Simulation summary

## Fe₂YGeSi in I4mm, (001)-plane biaxial strain: +1.5%
r2SCAN+SOC results
DOS near E_F (about ±0.2 eV): 0.936 states/eV per atom

## Al₂Ga₄N₄SbP in Cm
PBEsol results
remark: doubtful: the cell and its end members may not have kept one structure
ΔE_mix vs. Imm2 Ga₂AlN₂P and Imm2 Ga₂AlN₂Sb: 46.98 meV/atom

## ZnCaOSe in P6₃mc
r2SCAN results
formation energy per atom: -2.01 eV atom⁻¹

## WMoPt2 in P4/mmm
PET-OMat-S (machine-learned potential) results
cell volume per atom: 15.5 A^3/atom

## Au2AgCuIn2 in C2
r2SCAN results
remark: without LO-TO splitting
ω_max(Γ): 211 cm-1

## BiBaLi₂P in I4mm
HSE06 results
remark: doubtful
calculated smallest direct gap: 0.741 eV

## SrZn3 in R-3m
vdW-DF-cx results
DOS near E_F (about ±0.2 eV): 0.489 states/eV per atom
average Fermi velocity: 6.491 10⁵ m/s

## GeSi₇ in Cm, (001)-plane biaxial strain: -2.4%
HSE06 results
remark: without LO-TO splitting
ω_max(Γ): 541 cm-1

## CoCsO₂ in P4/nmm
PBEsol results
remark: not the ground state; doubtful: it relaxed to a cell whose proportions differ from the given one's by over 8%
single-crystal elastic constant C44: 15.13 GPa
maximum local spin moment: 2.627 Bohr magnetons
ν_H: 0.316
observed: CoCsO2 (Cmce): ordered moment 2.628 μB (for Co, 300 K, neutron powder diffraction)

## V9Ti2Re in Cmmm
r2SCAN results
lattice parameter a: 4.251 Å
lattice parameter b: 13.01 Å
c lattice constant: 6.035 Å
ρ: 7.366 g cm⁻³
average nearest-neighbor distance: 2.566 Å
minimum first-shell coordination distance d_min of V: 2.510 Å

## SnZn₂Cs₂Te₄ in C2/m
PBEsol results
calculated smallest direct gap: 0.869 eV

## Ga₂ZnCoLa in I4̄m2
HSEsol results
magnetic moment: 0.35 μB per atom

## η-Ti₃N₂
HSE06 results
DOS near E_F (about ±0.2 eV): 0.260 states/eV per atom

## RuCs₂Br₅Cl in I4mm
PBEsol results
formation energy per atom: -1.19 eV atom⁻¹

## BiCsSTe in R3m
vdW-DF3-opt2 results
formation energy per atom: -0.78 eV atom⁻¹

## α-Li₂O, (110)-plane biaxial strain: +1.6%
PBEsol results
total (electronic + ionic) dielectric constant: 7.9
observed: unstrained Li2O (Fm-3m): static permittivity 8.1 (single crystal, 298 K)